Simulation summary

GeSn2SiO8 (space group Pmmm)
functional: LDA
hole effective mass (harmonic mean over directions): 1.501 m_e
energy relative to the composition-weighted average of GeSi<sub>3</sub>O<sub>8</sub> and GeSn<sub>3</sub>O<sub>8</sub> in their Pmmm forms: 56.58 meV atom⁻¹

ordered Zn<sub>0.125</sub>Hg<sub>0.375</sub>Cd<sub>0.5</sub>Te (space group C2)
functional: PBEsol+D3(BJ)
remark: doubtful: the gap is so narrow that the bands may be inverted
hole effective mass (harmonic mean over directions): 0.065 m_e

CdInGaS4 (space group Ama2)
functional: PBEsol
hole effective mass (harmonic mean over directions): 0.467 m_e
energy relative to the composition-weighted average of CdIn<sub>2</sub>S<sub>4</sub> and CdGa<sub>2</sub>S<sub>4</sub> in their Ama2 forms: -15.59 meV atom⁻¹

ordered GaTe<sub>0.5</sub>Se<sub>0.5</sub> (space group P-3m1), free-standing 2D crystal, 2L
functional: r2SCAN+D3(BJ)
hole effective mass (harmonic mean over directions): 1.158 m_e

GaBAl<sub>4</sub>N<sub>6</sub> (space group Cm)
functional: LDA
hole effective mass (harmonic mean over directions): 0.751 m_e

6R-PbI2 (space group R-3m), sheet, 1 layer
functional: r2SCAN+rVV10
hole effective mass (harmonic mean over directions): 1.117 m_e

Sr<sub>2</sub>F<sub>3</sub>Cl (space group R3m)
functional: PBEsol+D3(BJ)
remark: doubtful
hole effective mass (harmonic mean over directions): 2.658 m_e

CdGa<sub>2</sub>S<sub>4</sub> (space group Ama2)
functional: r²SCAN
hole effective mass (harmonic mean over directions): 0.605 m_e
measured: CdGa2S4 (I-4): hole mass 0.59 m_e (single crystal, 10 K, analysis of measured exciton spectra)

ScAlBr<sub>2</sub>Cl<sub>4</sub> (space group P-1)
functional: PBE
hole effective mass (harmonic mean over directions): 1.131 m_e
energy relative to the composition-weighted average of ScAlCl<sub>6</sub> and ScAlBr<sub>6</sub> in their R-3 forms: 8.833 meV atom⁻¹

CaCo<sub>2</sub>S<sub>4</sub> (space group Fd-3m)
functional: PBEsol
hole effective mass (harmonic mean over directions): 1.528 m_e

SnO (space group Pmn2<sub>1</sub>), free-standing 2D crystal, 3L
functional: LDA
hole effective mass (harmonic mean over directions): 2.140 m_e

Zn8Se2Te3S3 (space group Pm)
functional: PBE
hole effective mass (harmonic mean over directions): 0.238 m_e
energy relative to the composition-weighted average of Zn<sub>4</sub>SeTe<sub>3</sub> and Zn<sub>4</sub>SeS<sub>3</sub> in their R3m forms: 32.34 meV atom⁻¹